DFT results

monoclinic Li3Ga2AlO6 (C2/m, monoclinic), (010) facet, d_slab = 8.6 Å / PBE+D3(BJ) / electron affinity 3.03 eV
rhombohedral NiO8ICl (R3, rhombohedral), two-dimensional structure, 2-layer stack / rVV10 / net magnetic moment 0.18 μB per atom
MoW2Fe3Ge2 (Pmmm) / GGA-PBE / density of states within about 0.4 eV of the Fermi level 0.835 states/eV per atom / spin polarisation near the Fermi level -20.48 % / largest spin moment on one atom 2.266 μB
VGe3 (Pm-3n), Si substituting for Ge, 1 in 24 / GGA-PBE / density of states within about 0.4 eV of the Fermi level 0.632 states/eV per atom / spin polarisation near the Fermi level -11.59 % / net spin moment of the cell 13.14 μB / largest spin moment on one atom 1.473 μB
hexagonal WS2 (P63/mmc, hexagonal), two-dimensional structure, 1-layer-thick film / rVV10 / ionization potential 5.82 eV [experiment: WS2 (R3m): ionisation energy 5.74 eV (film, 1 layer)]
monoclinic Li4H8O4IBr2Cl (Pm, monoclinic) / MACE-MPA-0 (machine-learned potential) / elastic Debye temperature 286.1 K
wurtzite MgSe, (11-20) facet, d_slab = 10.5 Å / optB88-vdW / ionization potential 6.47 eV
MgSnSSe (R3m), (11-20) surface, 5.9 Å film / LDA / surface energy 0.53 J/m²